- NaBaAgVSe4 (No. 82): HISS largest local magnetic moment (spin contribution) 1.842 μ_B
- β-gallium oxide (No. 12), biaxially strained by -4.5% in the (001) plane: HSEsol calculated band gap Eg 4.31 eV [lab value: unstrained Ga2O3 (β, C2/m): band gap = 5.0 eV]
- Ba2HoSbO6 (No. 225), biaxially strained by -3% in the (001) plane: PBE0-1/3 (remark: not the ground state) largest local magnetic moment (spin contribution) 3.945 μ_B
- V3SnC2 (P63/mmc), on the lattice of V3AlC2: PBEsol average DOS within approximately ±0.4 eV of the Fermi level 0.705 states/eV per atom
- YTi2N3 (P-3m1): r2SCAN+SOC average DOS within approximately ±0.2 eV of the Fermi level 0.338 states/eV per atom
- ReRh2 (No. 63), biaxially strained by -1% in the (010) plane: PBEsol lowest zone-centre optic mode frequency (negative when imaginary) 103.3 cm-1
- WSi2C3 (No. 186): r²SCAN average DOS within approximately ±0.4 eV of the Fermi level 0.272 states/eV per atom
- TiNb2MoN4 (No. 156): vdW-DF-cx average DOS within approximately ±0.2 eV of the Fermi level 0.439 states/eV per atom
- δ′-dititanium nitride (No. 141), biaxially strained by -1% in the (001) plane: rSCAN average DOS within approximately ±0.2 eV of the Fermi level 0.401 states/eV per atom
- K2AgIrCl6 (No. 164), uniaxial [1-100] strain of +0.5%: MACE-MPA-0 (machine-learned potential) lowest zone-centre optic mode frequency (negative when imaginary) -30.54 cm-1
- Bi3SbTe4Br4 (No. 8): MACE-MPA-0+D3(BJ) (machine-learned potential) compression modulus 20 GPa
- TaNbPt2S6Se2 (No. 8), biaxially strained by -3% in the (001) plane: GFN1-xTB (tight binding) V/N 16.3 A^3/atom
- LiLuOS (No. 129): PET-MAD-S 1.6+D3(BJ) (machine-learned potential) V/N 14.7 A^3/atom
- Ce2TeH4 (No. 166): optB86b-vdW+SOC average DOS within approximately ±0.2 eV of the Fermi level 1.986 states/eV per atom, largest local magnetic moment (spin contribution) 0.861 μ_B, largest absolute orbital contribution to an atom's magnetic moment 0.758 μ_B
- ordered In0.5Ga0.5Se (No. 140), with the lattice vectors of InGaTe2: r²SCAN (remark: doubtful) lowest zone-centre optic mode frequency (negative when imaginary) -48.63 cm-1
- Ca2InSbO6 (C2/m): BLYP calculated band gap Eg 2.38 eV [lab value: Ca2InSbO6 (P21/c): band gap = 4.5 eV (powder, diffuse reflectance)]
- ordered Mg0.5Hg0.5Te (No. 115): PBEsol (remark: without LO-TO splitting) highest phonon wavenumber at q = 0 (without LO–TO splitting) 249 cm-1
- TlAsTe2 (No. 160): HSE06 (remark: without LO-TO splitting) highest phonon wavenumber at q = 0 (without LO–TO splitting) 180 cm-1
- Ga4AlAs2P3 (Imm2): PET-OMat-S (machine-learned potential) ΘD (elastic) 385.0 K
- Zr3TiBi2Sb2 (No. 156): LDA V/N 23.7 A^3/atom
- NbW4Mo (No. 12), at 4 GPa: PET-OMAD-S (machine-learned potential) (remark: without LO-TO splitting) highest phonon wavenumber at q = 0 (without LO–TO splitting) 268 cm-1
- Zn3Al3SbAs2Se3 (No. 8): HSE06 calculated band gap Eg 1.88 eV
- PdCuSi2 (No. 123): MACE-MPA-0 (machine-learned potential) (remark: without LO-TO splitting) highest phonon wavenumber at q = 0 (without LO–TO splitting) 228 cm-1
- ordered Mg0.5Zn0.5O (No. 12), at 10 GPa: r²SCAN maximum first-shell Zn–neighbour separation r_max 2.105 Å, volumetric strain -4.823 %